Calculated properties

At the GGA-PBE level, substitutional fluorine on the oxygen site (FO) (next to 2 Nb) in tetragonal Ba2ZrNbO6 in P4/mmm (1-in-24 replacement) shows a DOS within ~0.4 eV of E_F of 0.237 states/eV per atom.
At the DFT-LDA level, the (001) surface of rutile SnO2 in P42/mnm (6.5 Å film) shows an electron affinity χ of 6.51 eV. When SnO2 (P42/mnm) is measured, the electron affinity is 4.9 eV.
At the PBEsol+D3 level, the (110) surface plane of orthorhombic Sn2F3I in Cmcm (12.2 Å thick film) shows an E_vac − E_VBM of 5.38 eV.
According to PBE+U, the (010) surface plane of orthorhombic Na2MnCl4 in Pbam (12.0 Å thick film) has a maximum local spin moment of 4.635 μ_B.
According to GGA-PBEsol, a neutral vacancy on the yttrium sublattice (VY) in tetragonal YSc4N5 in I4/m (40-atom host supercell) has a calculated largest energy gap near the Fermi level of 0.453 eV and a calculated gap between the highest occupied and lowest unoccupied levels of 0.000 eV.
At the PET-OMat-S (machine-learned potential) level, the (11-20) surface plane of trigonal WSiC2 in P3m1 (4.6 Å thick film) shows a specific surface energy of 1.87 J m-2.
At the AM05+SOC level, monoclinic Ti3Ta2Ru5 in P2/m shows a DOS within ~0.4 eV of E_F of 0.940 states/eV per atom.
At the GGA-PBE level, ZnSiN2 in P3m1 (remark: doubtful) shows a relative permittivity ε_r (electronic contribution, averaged over directions) of 6.111.
According to GGA-PBE, orthorhombic Ga (gallium) in Cmce has an a of 4.626 Å, a cell length b of 7.759 Å, a c-axis lattice parameter of 4.576 Å, a mass density of 5.639 g/cm³, a mean nearest-neighbour distance of 2.541 Å and a shortest interatomic distance d_min of 2.541 Å. In the lab, it shows a = 4.52 Å (A11, 293 K, on the paper's own axes) and a density of 5.9 g/cm³ (298 K, rounded value).
At the GGA-PBEsol level, the (110) surface plane of orthorhombic NaAuPb in Fmmm (4.9 Å thick film) shows an E_vac − E_F of 3.51 eV.
According to r²SCAN+D3(BJ), a two-dimensional (2D) nanosheet of orthorhombic In2Te5 (diindium pentatelluride) in Cmc21 (1-layer) has an electron affinity χ of 3.85 eV.
At the GGA-PBE level, a neutral O interstitial in Pb2TiSnO6 in I4mm (30-atom cell) shows a total magnetic moment per cell of 2 μ_B and a maximum local spin moment of 1.242 μ_B.
At the GGA-PBE level, monoclinic Sb2Se25 in C2 (middle one of the dopant pairs) shows a calculated gap between the highest occupied and lowest unoccupied levels of 0.000 eV.
According to DFT-LDA, substitutional selenium on the nitrogen site (SeN) (next to 4 Ga) in tetragonal InGa4N5 in I-4 (1-in-15 replacement) has a calculated largest energy gap near the Fermi level of 0.856 eV and a calculated gap between the highest occupied and lowest unoccupied levels of 0.000 eV. In the lab, InGa4N5 (alloy, P63mc) shows a band gap of 2.58 eV (film, 51 nm, band-edge photoluminescence peak).
At the GGA-PBE level, the (10-10) surface plane of hexagonal SiC (silicon carbide) in P63/mmc (12.5 Å thick film) shows an E_vac − E_F of 5.90 eV. Measurements on SiC (phase not stated) find a work function of 3.5 eV (thermionic emission).
At the PET-MAD-S 1.6 (machine-learned potential) level, a neutral vacancy on the gallium sublattice (VGa) (4-fold site) in trigonal Ga2Al2N3P in P3m1 (supercell size: 32 atoms, reference: pure elements) shows a defect formation enthalpy ΔH_f of 6.05 eV.